HSE06 gives Sc2MgO4 (space group Fd-3m) an E_form of -3.43 eV/atom.
r2SCAN+U predicts that Sr8O9 (space group Immm) (NM calculation) has an E_form of -2.85 eV/atom.
r2SCAN+rVV10 gives Ga3Ca2Ge (space group P3m1) an E_form of -0.60 eV/atom.
r2SCAN predicts that Be2Hf3B4 (space group C2/m) has an E_form of -0.80 eV/atom.
r2SCAN predicts that RhZr3N (space group Cmcm) has an E_form of -1.20 eV/atom.
r2SCAN predicts that Ta2SiAs3 (space group P-4m2) has an E_form of -0.40 eV/atom.
r2SCAN predicts that Rh2Pt7 (space group P-31m) has an E_form of -0.01 eV/atom.
r2SCAN predicts that AlZnTa (space group Amm2) has an E_form of -0.32 eV/atom.
HSE06 predicts that AgSmO2 (space group R-3m) has an E_form of -2.27 eV/atom.
r2SCANh predicts that NbCu2KS4 (space group Ama2) has an E_form of -1.03 eV/atom.
r2SCAN+rVV10 predicts that BaV2O6 (space group C222) has an E_form of -2.87 eV/atom. Measurements on it find a formation enthalpy of -2280 kJ/mol (298 K, thermochemical tables).
r2SCAN gives SnCu5La (space group Pnma) an E_form of -0.26 eV/atom.